Simulation summary

With r2SCAN+rVV10, we obtain for orthorhombic germanium monotelluride (No. 63) (remark: without LO-TO splitting) a highest-frequency Γ mode without LO–TO splitting of 269 cm⁻¹. When GeTe (rhombohedral ferroelectric, R3m) is measured, the highest zone-centre phonon is 127 cm⁻¹ (Raman scattering).
With DFT (LDA), we obtain for HfGe2 (Fddd) a computed VBM–CBM gap of 0.0 eV. Experimentally, HfGe2 (Cmcm) has a band gap of 0 eV (a metal, no gap).
With DFT-r2SCAN, we obtain for beta-gallium(III) oxide ((001)-plane biaxial strain: -1%) a mean atomic volume of 10 Å³ per atom. As measured, unstrained Ga2O3 (C2/m) has a volume of 10.44 Å³/atom (273 K, diffraction).
With DFT-r2SCAN, we obtain for rhombohedral YTiN2 (No. 166) a density of states within about 0.2 eV of the Fermi energy of 0.324 states/eV per atom, an avg. Fermi velocity vF of 5.828 10⁵ m/s, a direction-averaged Drude plasma frequency of 5.306 eV, a ħω_p,ab of 5.127 eV, a Drude plasma energy ħω_p along the c axis of 5.647 eV and a direction-averaged ρλ of 11.26 10⁻¹⁶ Ω m².
With DFT-r2SCAN, we obtain for InAl2As3 (Imm2) (at 1 GPa) (remark: without LO-TO splitting) a highest-frequency Γ mode without LO–TO splitting of 363 cm⁻¹.
With DFT-r2SCAN, we obtain for orthorhombic MgAgAsO4 (No. 63) a crystallographic density Dx of 5.337 g/cm3, a mean nearest-neighbour (NN) spacing of 1.820 Å, a unit-cell parameter a of 5.525 Å, a b-axis length of 8.984 Å, a cell length c of 6.797 Å and a mean Mg-site bond distance (CN = 6) of 2.168 Å.
With DFT-PBEsol, we obtain for rhombohedral TiTaRe2Mo4 (No. 166) a bulk modulus of 280 GPa.
With HISS+SOC, we obtain for trigonal RbHgAlF6 (No. 149) a bulk modulus of 33 GPa.
Calculations on triclinic Zr3CuAu2Ga3Sn3 (No. 2) ((010)-plane biaxial strain: -1%) with PET-MAD-S 1.6 (machine-learned potential) (remark: without LO-TO splitting) yield a highest-frequency Γ mode without LO–TO splitting of 231 cm⁻¹.
Calculations on orthorhombic La3Y3Zn3AlGa2 (No. 44) with DFT-r2SCAN (remark: without LO-TO splitting) yield a highest-frequency Γ mode without LO–TO splitting of 229 cm⁻¹.
Calculations on graphite (C) (P63/mmc) (+2% uniaxial strain along [1-100], other dimensions held) with rVV10 yield a minimum optical phonon frequency ω_min at the Γ point (imaginary modes negative) of 53.04 cm⁻¹.
With DFT-PBEsol, we obtain for cubic CaZnGe (No. 216) a mean atomic volume of 21 Å³ per atom.
Calculations on Sr4NiAu (P4/mmm) with DFT-HSE06 yield a computed VBM–CBM gap of 0.0 eV.
With DFT-PBEsol, we obtain for InGaN2 (R-3m) (+1.6% biaxial strain in the (10-10) plane) a minimum optical phonon frequency ω_min at the Γ point (imaginary modes negative) of 78.08 cm⁻¹.
Calculations on Zr2WN3 (Immm) with revTPSS yield a density of states within about 0.2 eV of the Fermi energy of 0.384 states/eV per atom.
With PET-OMat-S (machine-learned potential), we obtain for monoclinic Y4In3GaSe2 (No. 6) (uniaxial [010] strain of +2.4%, laterally clamped) (remark: without LO-TO splitting) a highest-frequency Γ mode without LO–TO splitting of 208 cm⁻¹.